{"formula": "HfTiPd₂W₂", "sg": "Imm2", "case": "uniaxially strained by +1.5% along [010]", "xc": "DFT-PBEsol", "lowest optical phonon frequency at Γ (imaginary shown as negative) [1/cm]": -38.70}
{"formula": "HfZr₂S₄Se₂", "sg": "P3̄m1", "xc": "HISS", "calculated min. direct gap [eV]": 2.447}
{"formula": "SiGe3Te4I4", "sg": "P1", "xc": "PET-MAD-S 1.6+D3(BJ) (machine-learned potential)", "volume per atom [Å³ per atom]": 36.3}
{"formula": "GaAl₂Sb₃", "sg": "I4̄m2", "xc": "PET-OMat-S (machine-learned potential)", "lowest optical phonon frequency at Γ (imaginary shown as negative) [1/cm]": 60.02, "average lattice thermal conductivity at room temperature [W m⁻¹ K⁻¹]": 28.82, "κL perpendicular to c at room temperature [W m⁻¹ K⁻¹]": 31.06, "average lattice thermal conductivity of the isotopically pure crystal at room temperature [W m⁻¹ K⁻¹]": 29.25}
{"formula": "Mn₂ZnGaGe₂", "sg": "Cmcm", "xc": "DFT-PBEsol", "Poisson's ratio (Voigt–Reuss–Hill average)": 0.269, "polycrystalline P-wave velocity [km s⁻¹]": 5.468, "speed of sound (shear waves, polycrystal) [km s⁻¹]": 3.074, "θD^el [K]": 419.6}
{"formula": "MgO", "sg": "Cmc2₁", "xc": "DFT-r2SCAN", "θD^el [K]": 602.7, "experiment": "MgO (Fm-3m): Debye temperature 950 K (calorimetric, from low-temperature heat capacity)"}
{"formula": "CN2OS2", "sg": "P212121", "xc": "r²SCAN+D3(BJ)", "me* [m_e]": 2.35}
{"formula": "MoP₂", "sg": "C2/m", "case": "at 6 GPa", "xc": "DFT-r2SCAN", "density of states within about 0.2 eV of the Fermi energy [states/eV per atom]": 0.200}
{"formula": "Mg2HgS3", "sg": "Cc", "xc": "DFT-HSE06", "volume per atom [Å³ per atom]": 23.7}
{"formula": "Ba2Zn3Si", "sg": "P-6m2", "xc": "r²SCAN+SOC", "density of states within about 0.2 eV of the Fermi energy [states/eV per atom]": 0.491}
{"formula": "AgAuGa₂Se₄", "sg": "P2/m", "xc": "DFT-r2SCAN", "total (electronic + ionic) dielectric constant": 6.0}
{"formula": "ordered AlP₀.₂₅As₀.₇₅", "sg": "Amm2", "xc": "GFN1-xTB (tight binding)", "θD^el [K]": 352.3}
{"formula": "Pd₃O₈", "sg": "R3̄", "case": "fixed Ni₃O₈ cell", "xc": "DFT-r2SCAN", "average distance from each atom to its closest neighbor [Å]": 1.627, "mean distance d_avg of the 6 nearest atoms from the Pd site [Å]": 1.995}
{"formula": "VInSbF₆", "sg": "P3", "case": "biaxially strained by -1% in the (0001) plane", "xc": "SCAN+rVV10", "maximum atom-resolved spin moment [μB]": 2.654}
{"formula": "La2PtCuGe2", "sg": "P-6m2", "xc": "PET-OMat-S (machine-learned potential)", "compression modulus [GPa]": 79}
{"formula": "ordered Ge₀.₂₅Si₀.₇₅", "sg": "Cc", "case": "uniaxially strained by +3% along [100]", "xc": "DFT (LDA)", "density of states within about 0.2 eV of the Fermi energy [states/eV per atom]": 0.136}
{"formula": "PdNiGe", "sg": "P4/nmm", "xc": "AM05", "volume per atom [Å³ per atom]": 13.3}
{"formula": "HfScPdAu₃", "sg": "Imm2", "xc": "DFT-HSE06", "calculated band gap Eg [eV]": 0.00}
{"formula": "YFe₂SiGe", "sg": "I4mm", "xc": "DFT-PBEsol", "volume per atom [Å³ per atom]": 15.0}
{"formula": "MgAgZn₂", "sg": "P4/mmm", "case": "fixed MgPdZn₂ cell", "xc": "DFT (LDA)", "calculated band gap Eg [eV]": 0.00}
{"formula": "Cs₂HfBr₆", "sg": "P3̄m1", "xc": "DFT-r2SCAN", "calculated band gap Eg [eV]": 3.68}
{"formula": "Co₃Cu", "sg": "P4/mmm", "xc": "MS2", "volume per atom [Å³ per atom]": 11.0}
{"formula": "ordered MgTe₀.₂₅Se₀.₇₅", "sg": "P6₃mc", "xc": "DFT-PBEsol", "compression modulus [GPa]": 45}
{"formula": "Ru₇Ir", "sg": "Cmm2", "xc": "PET-MAD-S 1.6 (machine-learned potential)", "Voigt–Reuss–Hill shear modulus [GPa]": 155.1, "Hill Young's modulus EH [GPa]": 389.4, "Poisson's ratio (Voigt–Reuss–Hill average)": 0.256, "polycrystalline P-wave velocity [km s⁻¹]": 5.866, "speed of sound (shear waves, polycrystal) [km s⁻¹]": 3.362, "θD^el [K]": 465.7}
{"formula": "CdHg₃STe₃", "sg": "Amm2", "case": "biaxially strained by +1.6% in the (001) plane", "xc": "r²SCAN+D4", "E(ε) − E(0) [meV atom⁻¹]": 1.756, "average in-plane stress (σxx + σyy)/2 (tensile > 0) [GPa]": 0.531}
{"formula": "Pd5ZnSe", "sg": "P4/mmm", "xc": "DFT-r2SCAN", "E_form [eV per atom]": -0.35}
{"formula": "Ga₄NSb₃", "sg": "Pmm2", "xc": "DFT-PBEsol", "lowest optical phonon frequency at Γ (imaginary shown as negative) [1/cm]": 28.84}
{"formula": "Ga₂Al₃PSb₄", "sg": "R3m", "xc": "PET-OMat-S (machine-learned potential)", "lowest optical phonon frequency at Γ (imaginary shown as negative) [1/cm]": 36.83}
{"formula": "chalcopyrite ZnSiP₂", "case": "uniaxially strained by -1% along [110]", "xc": "PET-OMat-S (machine-learned potential)", "volume per atom [Å³ per atom]": 19.2}
{"formula": "TaIrZn", "sg": "Imm2", "case": "fixed TaIrAu cell", "xc": "DFT (LDA)", "calculated band gap Eg [eV]": 0.00}
{"formula": "AgPbBr₃", "sg": "Pm", "xc": "DFT-PBEsol", "cell parameter a [Å]": 5.915, "lattice parameter b [Å]": 4.420, "lattice constant c [Å]": 7.439, "crystal density [g cm⁻³]": 5.154, "average distance from each atom to its closest neighbor [Å]": 2.769, "average distance between each Br atom and its closest neighbour [Å]": 2.746}
{"formula": "LuSi2", "sg": "I41/amd", "xc": "WC", "volume per atom [Å³ per atom]": 18.0, "experiment": "LuSi2 (P6/mmm): volume 16.44 Å³/atom (diffraction)"}